We ran GGA-PBEsol on the orthorhombic CN2Ti3(010) surface (Cmmm) (19.1 Å film) and found that its density of states N(E) averaged over approximately E_F ± 0.2 eV is 0.342 states/eV per atom.

We ran r²SCAN on the (10-10) surface plane of zincite (zinc oxide) (8.4 Å film) and found that its electron affinity (EA) is 4.51 eV. In the lab, the (10-10) surface of ZnO (P63mc) shows an electron affinity of 4.6 eV (single crystal, (10-10) face, sputtered and annealed, extrapolated to time zero after annealing, ARUPS).

We ran GGA-PBEsol on Ga substituting for Si in Mo5B2Si (Fmmm) (1 in 4) and found that its energy of substitution is 1.08 eV.

We ran GGA-PBEsol on monoclinic LaO8ScTa2 (Cm) and found that its average volume per atom is 13.3 A^3/atom.

When the trigonal ordered In0.5Sc0.5N(11-20) surface (P3m1) (7.1 Å film) is calculated with GGA-PBEsol, the computed energy gap is 1.35 eV.

When orthorhombic CoNiRu2 (Pmmm) is calculated with GGA-PBEsol, the E_f is 0.16 eV/atom.

When monoclinic ordered MgSiAs1.5P0.5 (C2) is calculated with GGA-PBEsol, the electron band mass is 0.34 mₑ.

When hexagonal Mo3NaSe3 (P6_3/m) is calculated with MACE-MPA-0+D3(BJ) (machine-learned potential), the E_f is -0.62 eV/atom.

We ran PET-OMAD-S (machine-learned potential) on the monoclinic CsGaSe3(010) surface (P2_1/c) (6.4 Å film) and found that its surface energy σ is 0.10 J/m2.

When the (100) surface plane of monoclinic YTaO4 (yttrium tantalate) (P2_1) (10.3 Å film) is calculated with HSE06@PBE, the computed minimum direct energy gap is 4.905 eV. Experimentally, bulk YTaO4 (C2/c) has an optical gap of 5.0 eV (single crystal, absorption edge from Tauc plots of polarized transmittance).

We ran r²SCAN+rVV10 on a 2D slab of monoclinic ordered Sn0.5Ge0.5Bi2S4 (C2/m) (1 layer) and found that its electron affinity (EA) is 5.26 eV.

When neutral hydrogen at an interstitial site (H_i) in orthorhombic CSiZr2 (Pmc2_1) (32-atom cell) is calculated with GGA-PBEsol, the density of states N(E) averaged over approximately E_F ± 0.4 eV is 0.318 states/eV per atom.